{"formula": "hexagonal Hf4C2AsSe", "sg": "P-6m2", "xc": "r2SCAN", "phonon-limited resistivity at 300 K [μΩ cm]": 26.8}
{"formula": "tetragonal Sc4PdAg3", "sg": "P4/mmm", "xc": "PBEsol", "phonon-limited resistivity at 300 K [μΩ cm]": 21.8}
{"formula": "rhombohedral niobium gallium carbide", "sg": "R3m", "xc": "r2SCAN", "phonon-limited resistivity at 300 K [μΩ cm]": 20.4}
{"formula": "Nb2RhNiCu2Al2", "sg": "P-4m2", "xc": "r2SCAN", "phonon-limited resistivity at 300 K [μΩ cm]": 67.7}
{"formula": "rhombohedral Ca2Rh3Sb", "sg": "R-3m", "xc": "r2SCAN", "phonon-limited resistivity at 300 K [μΩ cm]": 34.4}
{"formula": "cubic SrAg5", "sg": "F-43m", "xc": "PBEsol", "phonon-limited resistivity at 300 K [μΩ cm]": 16.6}
{"formula": "Sc3GeTe2", "sg": "P-3m1", "case": "on the lattice of Y3GeTe2", "xc": "r2SCAN", "phonon-limited resistivity at 300 K [μΩ cm]": 62.9}
{"formula": "trigonal Ir2Si3", "sg": "P-3m1", "case": "using the Co2Si3 cell parameters", "xc": "PBEsol", "phonon-limited resistivity at 300 K [μΩ cm]": 15.2}
{"formula": "ZrTa2MoB4", "sg": "Pmm2", "xc": "PBEsol", "phonon-limited resistivity at 300 K [μΩ cm]": 21.3}
{"formula": "hexagonal Zr4C2SbS", "sg": "P-6m2", "xc": "PBEsol", "phonon-limited resistivity at 300 K [μΩ cm]": 22.5}
{"formula": "trigonal Zr2Nb2VN5", "sg": "P3m1", "xc": "r2SCAN", "phonon-limited resistivity at 300 K [μΩ cm]": 42.0}
{"formula": "D019 Mg3Y", "sg": "P63/mmc", "xc": "PBEsol", "phonon-limited resistivity at 300 K [μΩ cm]": 35.7}
{"formula": "rhombohedral Y2Cu3Si", "sg": "R-3m", "xc": "PBEsol", "phonon-limited resistivity at 300 K [μΩ cm]": 44.9}
{"formula": "tetragonal Sc4TiC4", "sg": "I4/m", "xc": "PBEsol", "phonon-limited resistivity at 300 K [μΩ cm]": 55.6}
{"formula": "zirconium sulfocarbide MAX phase", "case": "-3% isotropic strain within the (10-10) plane", "xc": "r2SCAN", "phonon-limited resistivity at 300 K [μΩ cm]": 15.9, "observed": "unstrained Zr2CS (211 MAX phase, hexagonal, P63/mmc): resistivity = 176 μΩ cm (ceramic, 99.2% dense, 293.15 K, four-probe)"}
{"formula": "monoclinic WMo", "sg": "C2/m", "case": "using the TaMo cell parameters", "xc": "PBEsol", "phonon-limited resistivity at 300 K [μΩ cm]": 6.8}
{"formula": "cubic MgRuCoSi", "sg": "F-43m", "xc": "PBEsol", "phonon-limited resistivity at 300 K [μΩ cm]": 6.1}
{"formula": "tetragonal Ta3W2Ti", "sg": "P4/mmm", "xc": "r2SCAN", "phonon-limited resistivity at 300 K [μΩ cm]": 29.4}
{"formula": "cubic TiPdCuIn", "sg": "F-43m", "xc": "PBEsol", "phonon-limited resistivity at 300 K [μΩ cm]": 56.6}
{"formula": "orthorhombic W2NbSi6", "sg": "Fmmm", "xc": "PBEsol", "phonon-limited resistivity at 300 K [μΩ cm]": 17.0}
{"formula": "orthorhombic TiZrW2N4", "sg": "Amm2", "case": "using the TiNbW2N4 cell parameters", "xc": "PBEsol", "remark": "doubtful", "phonon-limited resistivity at 300 K [μΩ cm]": 27.2}
{"formula": "CoPd2Si6", "sg": "P-3m1", "xc": "r2SCAN", "phonon-limited resistivity at 300 K [μΩ cm]": 19.8}
{"formula": "orthorhombic NbW", "sg": "Cmmm", "xc": "r2SCAN", "phonon-limited resistivity at 300 K [μΩ cm]": 5.3}
{"formula": "tetragonal MoNbCu3Al3", "sg": "P4mm", "xc": "PBEsol", "phonon-limited resistivity at 300 K [μΩ cm]": 63.7}
{"formula": "orthorhombic TaWMo2Si8", "sg": "Pmmm", "xc": "PBEsol", "phonon-limited resistivity at 300 K [μΩ cm]": 22.6}
{"formula": "VPd", "sg": "P4/mmm", "xc": "PBEsol", "phonon-limited resistivity at 300 K [μΩ cm]": 16.1}
{"formula": "orthorhombic molybdenum hemicarbide", "sg": "Pnnm", "xc": "PBEsol", "phonon-limited resistivity at 300 K [μΩ cm]": 18.9, "observed": "Mo2C (hexagonal, P63/mmc): resistivity = 97.5 μΩ cm"}
{"formula": "orthorhombic Mg3Rh2Au", "sg": "Cmmm", "case": "using the Mg3Rh2Ni cell parameters", "xc": "PBEsol", "phonon-limited resistivity at 300 K [μΩ cm]": 4.0}
{"formula": "cubic BaScO3", "sg": "Pm-3m", "xc": "r2SCAN", "phonon-limited resistivity at 300 K [μΩ cm]": 44.2}
{"formula": "cubic vanadium metal", "sg": "Im-3m", "xc": "r2SCAN", "remark": "doubtful", "phonon-limited resistivity at 300 K [μΩ cm]": 30.0, "observed": "resistivity = 20 μΩ cm (bcc, 300 K)"}
{"formula": "cubic SrAg4In", "sg": "F-43m", "xc": "r2SCAN", "phonon-limited resistivity at 300 K [μΩ cm]": 21.6}
{"formula": "tetragonal CaNiSn3", "sg": "I4mm", "xc": "r2SCAN", "phonon-limited resistivity at 300 K [μΩ cm]": 24.2}